DFT results

| Crystal | Space group | Case | Functional | Volume [Å³/atom] | experiment |
|---|---|---|---|---|---|
| RaMgPH | P3m1, #156 | +1% isotropic strain within the (0001) plane | DFT-r2SCAN | 23.2 | - |
| Nb4AlC2P | P-6m2, #187 | - | HISS | 13.8 | - |
| ordered PdIn0.5Al0.5 | Fm-3m, #225 | - | DFT-r2SCAN | 15.9 | - |
| PtAs2O2 | R-3m, #166 | pressurized to 3 GPa | rVV10 | 16.2 | - |
| LiBaTlSb2 | I-4m2, #119 | - | PET-OMat-S (machine-learned potential) | 32.2 | - |
| ordered Sr0.5Ca0.5O | P4/mmm, #123 | - | rigid-ion Morse (force field) | 15.3 | - |
| La5Ta2O12 | C2/m, #12 | - | r2SCAN+D3(BJ)-ATM | 15.5 | - |
| V2Se | P4/nmm, #129 | - | DFT (LDA) | 15.0 | - |
| KRbH2I4 | I422 | - | DFT-PBEsol | 35.2 | - |
| ordered GeS0.5SeTe0.5 | P3m1, #156 | - | rev-vdW-DF2 | 23.8 | - |
| Ge7C | Cm | - | vdW-DF3-opt1 | 19.8 | - |
| vulcanite CuTe | Pmmn, #59 | +1.5% isotropic strain within the (001) plane | r2SCAN+rVV10 | 23.1 | unstrained CuTe (Pmmn): volume 22.45 Å³/atom (diffraction) |